First-principles data

At the DFT (PBEsol) level, N_{O} in rhombohedral BaB2GeO6 (space group R-3) (sublattice concentration 1/24) shows an energy of substitution of 4.86 eV.

At the HISS level, the (010) surface of Mg3Se2Te (space group Cc) (19.4 Å film) (remark: doubtful: it includes the strain energy of another functional's geometry) shows a specific surface energy of 0.44 J m-2.

According to SevenNet-l3i5 (machine-learned potential), a cubic DyAu2In(110) slab (space group Fm-3m) (film 4.9 angstroms in thickness) has a specific surface energy of 0.68 J m-2.

At the DFT (r2SCAN) level, Ca_{Li} in trigonal LiNbO3 (sublattice concentration 1/8) (remark: doubtful) shows an energy of substitution of -0.71 eV.

According to DFT (r2SCAN), Ga_{Ge} (4-fold site) in orthorhombic La2Ni4AgGe3 (space group C222) (sublattice concentration 1/9) has a density of electronic states g(E) within roughly 0.4 eV on either side of the Fermi level of 0.706 states/eV per atom.

At the HISS level, a TiO2-II(110) slab (film 10.5 angstroms in thickness) shows an ionization energy of 9.04 eV. Experimentally, TiO2 (P42/mnm) has an ionisation energy of 8 eV ((110) face).

At the MACE-MPA-0 (machine-learned potential) level, Ag_{Ca}⁰ (site 1 of 2) in monoclinic Ca2YAgSe4 (space group P2/m) (pure-element reservoirs, 32-atom supercell) shows a formation enthalpy of 3.77 eV.

At the DFT (PBEsol) level, a neutral Mg-on-Ni antisite in MgRh2Ni (space group I-4m2) (32-atom cell) shows a density of electronic states g(E) within roughly 0.4 eV on either side of the Fermi level of 1.054 states/eV per atom.

According to DFT (r2SCAN), a monoclinic CoGeO3(001) slab (space group C2/c) (film 7.4 angstroms in thickness) has an electron affinity χ of 4.87 eV.

At the AM05 level, triclinic ScAl5As5Se (space group P1) shows a density of electronic states g(E) within roughly 0.4 eV on either side of the Fermi level of 0.207 states/eV per atom.

According to DFT (r2SCAN), Ni_{Pd} (12-fold site) in tetragonal YPd5Si (space group P4/mmm) (sublattice concentration 1/20) has a lattice constant a of 4.002 Å, a lattice parameter c of 7.073 Å, a mean dopant–neighbour distance over the 12 closest atoms of 2.868 Å and a relative change in volume per atom of -0.769 %.

According to WC, La_{Ba} in rhombohedral Ba3NiO4 (space group R-3c) (sublattice concentration 1/12) (remark: doubtful: it includes the strain energy of another functional's geometry) has an energy of substitution of -1.31 eV.

According to hybrid DFT (HSE06), the (110) surface of SnPtO4 (space group I41md) (11.6 Å film) has an ionization energy of 7.92 eV.

According to SevenNet-0 (machine-learned potential), Ge_{i}⁰ in rhombohedral SnGe5Si8 (space group R3m) (pure-element reservoirs, 42-atom supercell) has a formation enthalpy of 1.45 eV.

At the DFT (r2SCAN) level, Hf_{Pt}⁰ (site 3 of 4) in tetragonal Hf2Pt9Bi (space group P4/mmm) (24 atoms/cell) shows an avg. 1NN radial relaxation around the defect (+ outward, − inward) of 0.008 Å and a displacement d_max of the most displaced host atom of 0.178 Å.

At the SCAN+rVV10 level, cubic Nb3Mo5 (space group Im-3m) shows a density of electronic states g(E) within roughly 0.4 eV on either side of the Fermi level of 0.533 states/eV per atom.